Simulation summary

DFT-PBEsol gives SnPbGe6Se6Te2 [Pm] a volume of 24.3 Å³ per atom.
SevenNet-l3i5+D3(BJ) (machine-learned potential) predicts that ordered Rb0.5K0.5GaH [Cm] has a volume of 22.2 Å³ per atom.
DFT-PBEsol predicts that SiCN2 [Pmn21] has a volume of 8.9 Å³ per atom.
DFT-PBEsol predicts that SrAgF4 [I4/mcm] has a volume of 15.3 Å³ per atom.
DFT-r2SCAN predicts that ordered BaZnGe0.5Si0.5 [P-6m2] has a volume of 27.2 Å³ per atom.
HISS gives LiAg4Cu [Amm2] a volume of 16.6 Å³ per atom.
PET-OMat-S (machine-learned potential) predicts that orthorhombic CrB has a volume of 8.3 Å³ per atom. Measurements on CrB (Cmcm) find a volume of 8.50 Å³/atom (diffraction).
DFT-PBEsol gives ordered K2NaP0.5Sb0.5 [Amm2] a volume of 33.3 Å³ per atom.
MACE-MPA-0 (machine-learned potential) gives ordered Hf0.2Ti0.8N [I4/mmm] a volume of 10.1 Å³ per atom.
DFT (LDA) predicts that TiRu4Si2Ge [Pmmm] has a volume of 12.8 Å³ per atom.
DFT-PBEsol gives SrRu2Ga5 [C2/m] a volume of 18.2 Å³ per atom.
MACE-MPA-0 (machine-learned potential) predicts that Co4Ni5 [I4/mmm] has a volume of 10.9 Å³ per atom.
r2SCAN+SOC predicts that PdCuSn [I4/mmm] has a volume of 16.6 Å³ per atom.
DFT-PBEsol gives Li2MgCoN2 [R3m] (remark: not the ground state; doubtful: it relaxed to a cell whose proportions differ from the given one's by over 8%) a volume of 9.3 Å³ per atom.
DFT-r2SCAN gives Pt2Ag [P-3m1] a volume of 15.8 Å³ per atom.
SevenNet-l3i5 (machine-learned potential) gives Co5Cu2 [R-3m] a volume of 11.2 Å³ per atom.
DFT-PBEsol gives SrMg2As2 [P-3m1] a volume of 24.5 Å³ per atom.
MACE-MPA-0 (machine-learned potential) predicts that Nb2WSiGe [Pmc21] has a volume of 15.6 Å³ per atom.
r2SCAN+SOC gives CaRuIrSi2 [I-4m2] a volume of 16.8 Å³ per atom.
r2SCAN+SOC predicts that TaW3Mo2 [P4/mmm] has a volume of 16.1 Å³ per atom.
MS1 gives Fr4CuBr3 [Cmmm] a volume of 53.0 Å³ per atom.
DFT-PBEsol predicts that ordered Zn0.75Hg0.25S0.75Te0.25 [Amm2] has a volume of 22.7 Å³ per atom.
DFT-r2SCAN gives ZnCd5S2SeTe3 [Cm] a volume of 29.6 Å³ per atom.
DFT-r2SCAN gives SrAu2Sn2 [P-1] a volume of 25.5 Å³ per atom.